First-principles data

When LaBiV<sub>2</sub>O<sub>8</sub> (I-4m2) is calculated with PET-MAD-S 1.6 (machine-learned potential), the atomic volume is 14.7 Å³/atom. We ran SevenNet-l3i5 (machine-learned potential) on Ni<sub>4</sub>GeSi<sub>3</sub> (Pm) and found that its G<sub>H</sub> is 50.56 GPa and its E<sub>Hill</sub> is 138.3 GPa. When CdZn5S4Se2 (P3m1) (+0.8% uniaxial strain along [1-100]) is calculated with DFT (PBE), the electron effective mass m* is 0.13 m₀. When a sheet of Hf<sub>3</sub>S<sub>4</sub>Se<sub>2</sub> (-0.5% uniaxial strain in its plane, at right angles to a shortest lattice vector) is calculated with PBE0@PBE, the E<sub>vac</sub> − E<sub>CBM</sub> is 4.38 eV. When MnFeNi<sub>2</sub> (P4/mmm) is calculated with DFT (PBE), the cell length a is 3.575 angstrom, the lattice parameter c is 3.573 angstrom, the mass per unit volume is 8.298 g/cm³ and the mean NN distance is 2.527 angstrom. When CoNi<sub>3</sub>Si<sub>4</sub> (Pm) is calculated with optB88-vdW, the average DOS within approximately ±0.2 eV of the Fermi level is 0.291 states/eV per atom. When Ge<sub>5</sub>C (P3m1) is calculated with GFN1-xTB (tight binding), the calculated E<sub>gap</sub> is 0.00 eV. When CoAg (Pm-3m) is calculated with DFT (PBEsol) (remark: doubtful: it includes the strain energy of another functional's geometry), the energy difference ΔE with respect to the Cmmm phase is 52.72 meV per atom. When Ge3SSeTe (Cm) (+1.6% uniaxial strain along [001]) is calculated with PET-OMAD-S (machine-learned potential), the strain energy per atom is 0.555 meV per atom and the uniaxial stress (tension positive) is 0.499 GPa. When Ni<sub>7</sub>Ga<sub>2</sub>Ge<sub>2</sub> (P-6m2) is calculated with DFT (PBE), the maximum site-projected spin moment is 0.000 Bohr magnetons. We ran DFT (PBE) on Co (cobalt) (Im-3m) and found that its mass per unit volume is 8.868 g/cm³, its mean NN distance is 2.429 angstrom, its cell length a is 2.805 angstrom and its average Co-site bond length (8 nearest neighbors) is 2.429 angstrom. As measured, it has a = 2.827 Å (bcc). As measured, Co (hcp, P63/mmc) has a density of 8.85 g/cm³ (298 K). We ran MACE-MPA-0 (machine-learned potential) on Sc<sub>3</sub>AlN<sub>4</sub> (Pmmm) and found that its atomic volume is 10.8 Å³/atom. We ran CHGNet 0.3.0 (machine-learned potential) on C11b Cr2Al (I4/mmm) (-1% uniaxial strain along [110]) and found that its softest optical mode frequency at q = 0 (negative if unstable) is 167.0 cm^-1. When Sc<sub>3</sub>In<sub>2</sub>N<sub>5</sub> (R-3m) (+1.5% biaxial strain in the (0001) plane) is calculated with MACE-MPA-0+D3(BJ) (machine-learned potential), the atomic volume is 12.0 Å³/atom. We ran DFT (LDA) on galena (lead(II) sulfide) (at 3 GPa) (remark: without LO-TO splitting) and found that its top zone-centre optical mode is 90 cm^-1. As measured, PbS (Fm-3m) at ambient pressure has a highest zone-centre phonon of 65.04 cm⁻¹ (300 K, zone-centre TO phonon). When HfRuP (P-62m) (-2% biaxial strain in the (11-20) plane) is calculated with PET-MAD-S 1.6 (machine-learned potential), the strain energy per atom is 12.95 meV per atom and the avg. in-plane stress (+ = tension) is -7.118 GPa. We ran GW (G₀W₀@PBE) on Al<sub>3</sub>PAs<sub>2</sub> (P3m1) and found that its calculated minimum direct band gap is 2.643 eV. When Ba<sub>2</sub>LiScO<sub>4</sub> (P4/mmm) (+0.5% biaxial strain in the (001) plane) is calculated with hybrid DFT (HSE06), the calculated E<sub>gap</sub> is 3.10 eV. When LiHTa<sub>2</sub>O<sub>6</sub> (R3) (at 1.5 GPa) is calculated with DFT (PBE), the atomic volume is 9.8 Å³/atom. We ran PET-OMat-S (machine-learned potential) on Hg8S7Se (P3m1) and found that its K<sub>0</sub> is 47 GPa. We ran DFT (PBEsol) on Pb<sub>2</sub>SnTiO<sub>6</sub> (P4mm) (+2% biaxial strain in the (001) plane, other dimensions held) and found that its calculated minimum direct band gap is 2.103 eV. When a sheet of AuInS2 (on the lattice of AuInSe2) is calculated with DFT (PBE) (remark: doubtful), the work function Φ is 4.78 eV. We ran HSE06@PBE on Li<sub>4</sub>TeSeO<sub>8</sub> (Amm2) (+3% biaxial strain in the (001) plane) and found that its calculated minimum direct band gap is 4.502 eV. We ran DFT (PBEsol) on fcc tin and found that its atomic volume is 26.6 Å³/atom. When Sn (I41/amd) is measured, the volume is 27.06 Å³/atom (298 K, diffraction). We ran DFT (PBEsol) on Al<sub>3</sub>P<sub>2</sub>As (P3m1) (-1% uniaxial strain along [0001]) and found that its atomic volume is 21.1 Å³/atom. When a sheet of TaIrTe<sub>4</sub> (tantalum iridium telluride) (+0.5% biaxial strain in its plane) is calculated with DFT (PBEsol), the strain energy per atom is 0.545 meV per atom and the mean in-plane 2D stress (positive = tensile) is 0.484 N/m. When AuB<sub>3</sub>O<sub>6</sub> (C2) (on the lattice of LaB3O6) is calculated with DFT (PBE), the mean NN distance is 1.457 angstrom and the average Au-site bond length (6 nearest neighbors) is 2.351 angstrom. We ran WC on eskolaite (chromium(III) oxide) and found that its maximum site-projected spin moment is 2.637 Bohr magnetons. Experimentally, it has an ordered moment of 2.76 μB (for Cr, extrapolated to 0 K). We ran DFT (PBE) on Cd4HgS2Te3 (Cm) (+2% biaxial strain in the (100) plane, other dimensions held) and found that its avg. in-plane stress (+ = tension) is 1.672 GPa. We ran MACE-MPA-0 (machine-learned potential) on Sr2HfNbO6 (P4/mmm) and found that its C44 is 63.42 GPa, its Hill-averaged Poisson ratio is 0.280, its polycrystalline P-wave velocity is 6.465 km/s, its S-wave velocity of the polycrystalline material is 3.572 km/s and its elastic Debye temperature θ<sub>D</sub> is 492.5 K. When CoCu<sub>2</sub>Ga (P4mm) (on the lattice of CoCu2Al) is calculated with DFT (PBEsol), the magnetic moment per atom is 0.06 μ_B/atom. When Y2TaNbO8 (Immm) is calculated with DFT (PBEsol), the calculated E<sub>gap</sub> is 2.35 eV.